DFT results

Within PBE+U, Co<sub>3</sub>Li<sub>7</sub>Mn<sub>2</sub>O<sub>12</sub> [C2/m] is found to have a ΔE<sub>f</sub> of -1.99 eV atom⁻¹.

Hf<sub>2</sub>MoSi<sub>2</sub>Ti [P2<sub>1</sub>/m] was studied in MACE-MPA-0 (machine-learned potential), where its mean atomic volume equals 16.7 Å^3/atom.

HfO<sub>4</sub>Zr [Pc] (at 12 GPa) was studied in r2SCAN, where its direction-averaged hole mass m<sub>h</sub> (harmonic mean) equals 1.629 m_e.

CsH<sub>2</sub>Na [R-3m] was studied in HSE06@PBE, where its calculated E<sub>g</sub>^dir equals 3.429 eV.

Within PBEsol, CoPdSi<sub>2</sub> [P2<sub>1</sub>] (-1% biaxial strain in the (001) plane) is found to have a first-shell Co bond distance (max.) of 2.869 Å and a perpendicular strain ε<sub>⊥</sub> along the (001) normal of 1.388 %.

W3MoSe8 [Pmm2] (+4.5% biaxial strain in the (010) plane) was studied in PBE+D3(BJ), where its mean atomic volume equals 21.3 Å^3/atom.

CrPt2B3 [Amm2] (on the lattice of CrNi2B3) was studied in PBE, where its calculated electronic band gap equals 0.00 eV.

Within PBEsol, Hf<sub>2</sub>N<sub>3</sub>O<sub>4</sub>Sc<sub>3</sub> [Immm] (on the lattice of Sc3Ti2N3O4) is found to have a DOS within ~0.4 eV of E<sub>F</sub> of 0.114 states/eV per atom.

Within SevenNet-l3i5 (machine-learned potential), BaHf<sub>2</sub>O<sub>6</sub>Pb [P4/mmm] (-2% biaxial strain in the (001) plane) is found to have a strain energy E<sub>s</sub> of 13.64 meV atom⁻¹ and an average in-plane normal stress (+ tensile, − compressive) of -7.828 GPa.

Within PBEsol, Mg<sub>2</sub>O<sub>6</sub>TiZr [P4/mmm] is found to have a Voigt–Reuss–Hill shear modulus of 78.43 GPa, a modulus of elasticity (Hill average) of 205.3 GPa, a stiffness matrix element C11 of 281.0 GPa, a stiffness matrix element C12 of 169.6 GPa and a stiffness matrix element C13 of 90.13 GPa.

Within SevenNet-0 (machine-learned potential), O<sub>4</sub>RuTa [Cmmm] is found to have a lowest zone-center optical phonon frequency (negative if imaginary) of 43.74 cm-1.

A 2D slab of MoO<sub>6</sub>W (+0.5% uniaxial strain along a shortest lattice vector) was studied in rev-vdW-DF2 (remark: doubtful), where its ionization potential equals 8.18 eV.

Within PET-OMat-S (machine-learned potential), a 2D slab of In<sub>2</sub>S<sub>4</sub>Zn (+3% uniaxial strain along a shortest lattice vector, other dimensions held) is found to have a strain energy E<sub>s</sub> of 5.398 meV atom⁻¹ and a uniaxial membrane stress (negative in compression) of 3.051 N/m.

Hf<sub>7</sub>Sr [Pmm2] was studied in SevenNet-0 (machine-learned potential) (remark: doubtful: it relaxed to a cell whose proportions differ from the given one's by over 8%), where its mean atomic volume equals 24.7 Å^3/atom.

WGePbO6 [P2] (on the lattice of ZrGePbO6) was studied in PBE, where its calculated electronic band gap equals 3.13 eV.

rocksalt OSr [Fm-3m] was studied in PET-OMAD-S (machine-learned potential), where its K<sub>0</sub> equals 88 GPa. As measured, it has a bulk modulus of 91 GPa (powder, high-pressure X-ray diffraction).

N<sub>2</sub>PbZr [P4/nmm] was studied in PBEsol, where its conduction-band effective mass equals 0.20 m_e.

Within r2SCAN, Au<sub>2</sub>HgSn [P-6m2] is found to have a DOS within ~0.4 eV of E<sub>F</sub> of 0.333 states/eV per atom.

Within r²SCAN+rVV10, Ge2TeSe [P4/mmm] is found to have a ΔE<sub>f</sub> of -0.06 eV atom⁻¹.

Al<sub>7</sub>Au<sub>3</sub>La [R-3c] was studied in r2SCAN, where its calculated electronic band gap equals 0.00 eV.

Within PBEsol, BrClK<sub>2</sub> [R-3m] (-2% biaxial strain in the (0001) plane) is found to have a unit-cell edge length a of 4.413 Å, a length of lattice vector c of 22.60 Å, a volumetric mass density of 2.529 g/cm^3, a mean nearest-neighbour (NN) spacing of 3.143 Å, a shortest K–neighbor distance in the first coordination shell of 3.117 Å and a first-shell K bond distance (max.) of 3.222 Å.

O<sub>5</sub>Ta<sub>2</sub> [Cmmm] (at 2.5 GPa) was studied in PBEsol, where its mean atomic volume equals 13.7 Å^3/atom. As measured, O5Ta2 (Pmmm) at ambient pressure has a volume of 12.73 Å³/atom (diffraction).

CdNiO<sub>4</sub>Zn<sub>2</sub> [Cm] was studied in SevenNet-l3i5 (machine-learned potential), where its K<sub>0</sub> equals 95 GPa.

Within r2SCAN, TiSi [P4/nmm] (remark: without LO-TO splitting) is found to have a highest Γ-point phonon frequency of 282 cm-1.